A 2D sheet of ordered Zr0.5Ti0.5SnS4 (in-plane strain: +2%, biaxial) was studied in DFT-PBE, where its theoretical band gap equals 0.29 eV.
Within DFT-r2SCAN, orthorhombic SrPbHfTiO6 in Pmm2, #25 (uniaxial strain ε = -3.6% along [100]) is found to have a theoretical band gap of 2.71 eV.
Within DFT-HSE06, orthorhombic TiMnO4 in Pmn21, #31 (remark: not the ground state) is found to have a theoretical band gap of 2.93 eV.
trigonal NbSi2C3 in P3m1, #156 (-3.6% (11-20) biaxial strain) was studied in MS2, where its theoretical band gap equals 0.00 eV.
rhombohedral MnVN2 in R-3m, #166 (uniaxial strain ε = -1% along [11-20]) was studied in DFT-PBE, where its theoretical band gap equals 0.00 eV.
orthorhombic HfSnO4 in Cmmm, #65 was studied in GW (G0W0 from LDA), where its theoretical band gap equals 4.25 eV.
Rh2S3 in R-3c (at 6 GPa) was studied in PW91, where its theoretical band gap equals 0.42 eV. In experiments on Rh2S3 (Pbcn) at ambient pressure, the band gap is 0.8 eV (300 K, thermal activation).
tetragonal KHF2 in I4/mcm, #140 was studied in DFT (LDA), where its theoretical band gap equals 7.23 eV.